{"compound": "Bi2Te3-type indium(III) telluride", "method": "DFT (PBE)", "DOS within ~0.2 eV of EF [states/eV per atom]": 0.271}
{"compound": "TaWS4", "space_group": "P-6m2, hexagonal", "system": "neutral vacant W site, 24-atom supercell, referenced to the pure elements", "method": "DFT (PBE)", "remark": "doubtful: it includes the strain energy of another functional's geometry", "E_f [eV]": 6.07}
{"compound": "gamma''-Ni3Nb", "space_group": "I4/mmm", "system": "(100) surface, 7.3 Å film", "method": "DFT (r2SCAN)", "remark": "doubtful: it includes the strain energy of another functional's geometry", "surface energy per unit area [J/m^2]": 2.81}
{"compound": "Mo3Re", "space_group": "Pm-3n", "method": "SevenNet-0 (machine-learned potential)", "Poisson's ratio νH in the Hill approximation": 0.385, "longitudinal sound velocity vl (polycrystalline) [km s⁻¹]": 5.777, "polycrystalline shear wave velocity [km s⁻¹]": 2.494, "Debye temperature from elastic wave velocities [K]": 334.1, "experiment": "Mo0.75Re0.25 (alloy, Im-3m): Debye temperature 405 K (calorimetric, low-temperature specific heat)"}